Computed values

| crystal | space group | case | theory | theoretical electronic band gap [eV] | experimental value |
|---|---|---|---|---|---|
| CuLi₃Cl₄(112̄0) surface | #160 | 3.8 Å film | HISS | 5.74 | - |
| Ti₄C₃Bi(112̄0) surface | #166 | 4.7 Å film | hybrid DFT (HSE06) | 0.00 | - |
| Pb3Zn2Sn3S8 | Cm | - | hybrid DFT (HSE06) | 1.17 | - |
| Ca2CrN3 | P-1 | (100) surface, 14.1 Å film | HISS | 2.33 | - |
| NiPdPtFe(112̄0) surface | #160 | 6.7 Å film | DFT-PBEsol | 0.00 | - |
| delta-TaNO(110) surface | - | 9.7 Å film | HSEsol+SOC | 3.13 | bulk TaNO (β): band gap = 2.4 eV |
| TiRb₂BrCl₅ | #107 | - | DFT (LDA) | 1.78 | - |
| SnGe₃(110) surface | #25 | 3.5 Å film, hydrogen-capped | r2SCAN+SOC | 2.87 | - |
| CdHg2SeTe2 | Imm2 | (100) surface, 9.0 Å film | DFT-PBEsol | 0.64 | - |
| SnAs | P63/mmc | - | hybrid DFT (HSE06) | 0.00 | - |
| InAgPd₂Sc₄(101̄0) surface | #166 | 5.5 Å film | hybrid DFT (HSE06) | 0.00 | - |
| BiAlCdTe | #8 | - | hybrid DFT (HSE06) | 0.56 | - |
| Cd2SnGeAs4 | I-4 | - | hybrid DFT (HSE06) | 0.35 | - |
| HfPd4Zn5 | P4/mmm | - | DFT (r2SCAN) | 0.00 | - |
| BiAg₆AsO₈ | #146 | - | HSEsol | 0.00 | - |
| YNbN2O | Pmc21 | (010) surface, 6.2 Å film | hybrid DFT (HSE06) | 2.47 | - |
| SnZnYb(101̄0) surface | #186 | 8.0 Å film | hybrid DFT (HSE06) | 0.00 | bulk SnZnYb (P63mc): band gap = 0 eV (metallic, no gap) |
| Cu₄Sc₃Si₂(101̄0) surface | #189 | 16.4 Å film | DFT-PBEsol | 0.00 | - |
| CdCs₂GeTe₄ | #121 | - | hybrid DFT (HSE06) | 1.62 | - |
| InLi₂SbSe₄(100) surface | #119 | 5.6 Å film | hybrid DFT (HSE06) | 1.11 | - |
| ZnMoZrHf(110) surface | #99 | 11.9 Å film | hybrid DFT (HSE06) | 0.00 | - |
| Ta₂Te₃ | #12 | two-dimensional crystal, 2 layers | HSE06+D3(BJ) | 0.00 | - |
| SnGaAu₃(100) surface | #11 | 10.9 Å film | hybrid DFT (HSE06) | 0.00 | - |
| NiTiGe₂(100) surface | #129 | 11.0 Å film | r2SCAN+rVV10 | 0.00 | - |